DFT-HSE06 run on Na2Hf2O5 (C2/m), -0.75% uniaxial strain along [100] finished: calculated band gap = 5.03 eV
DFT-PBEsol run on LaCo2NiC (P4/mmm) finished: calculated band gap = 0.00 eV
DFT-HSE06 run on CaZrF6 (C2/m) finished: calculated band gap = 9.32 eV
DD-r2SCANH run on YInO3 (P63cm) finished: calculated band gap = 4.55 eV [experiment: band gap 3.8 eV (powder, diffuse reflectance edge)]